Simulation summary

crystal	symmetry	system	functional	remark	calculated bandgap [eV]	measured
Pd2CuAl	Pmmm	-	mBEEF	-	0.00	-
(10-10)-oriented BaBi2Li4 surface	R-3m, No. 166	5.6 Å film	HSE06	doubtful: the cells may differ in a second way, such as a distortion that only some of them made, so their differences needn't come from the stated change	0.93	-
scheelite-type ScVO4	I41/a	(001) surface, 13.2 Å film	PBEsol+U	-	2.57	bulk ScVO4 (I41/amd): optical gap 3.49 eV (77 K, lowest band of the luminescence excitation spectrum)
(1 1 0)-oriented Cr4V5 surface	I4/mmm, No. 139	6.1 Å film	mBEEF	-	0.00	-